Simulation summary

Formula  Space group  Case  Method  Remark  Result  measured
Ru  -  (101̄0)-cut slab, thickness: approx. 9 Å  DFT (PBE)  -  lattice constant a 2.721 Å; lattice constant b 4.298 Å; mean distance to the nearest neighbour 2.621 Å; height between the outermost atoms 7.594 Å  -
monoclinic ZrO₂(010)  P2₁/c  d_slab = 5.2 Å  WC  -  calculated smallest direct gap 2.644 eV  bulk ZrO2 (monoclinic, P21/c): smallest direct gap = 5.3 eV (electron energy loss spectroscopy)
SnPbO₂Cl₂  Pc  two-dimensional structure, 1-layer-thick film  rev-vdW-DF2  -  electron affinity 5.05 eV  -
MoW₂(001)  I4/mmm  d_slab = 18.9 Å  DFT-LDA  -  work function 4.40 eV  -
RuCaBaO₄  I4mm  -  r2SCAN meta-GGA  -  net magnetic moment 0.29 μB/atom  -
Al₂RuCo(110)  P4/mmm  d_slab = 10.3 Å  DFT (PBEsol)  -  surface energy 2.47 J/m2  -
ZnSiN2  R3m  (11-20) surface, 9.2 Å film  optB88-vdW  -  electron affinity 4.18 eV  -
hcp Ag(112̄0)  -  d_slab = 5.9 Å  DFT-LDA  -  work function 4.57 eV  Ag (phase not stated): work function = 4.3 eV (average of many determinations)
Cu  Fm3̄m  -  PW91  -  volume 11.8 Å³/atom  volume = 11.60 Å³/atom (diffraction)
ZnCdO₂(112̄0)  P3m1  d_slab = 3.4 Å  PBE+D4  -  electron affinity 4.38 eV  -
Ga₃AlP₄  P4̄3m  -  PBE+D4  -  calculated band gap 1.64 eV  -
Pb₂PtLi₆  P6̄2m  Ge_Pb center, site fraction 1/6  DFT (PBEsol)  doubtful  substitution energy -0.07 eV  -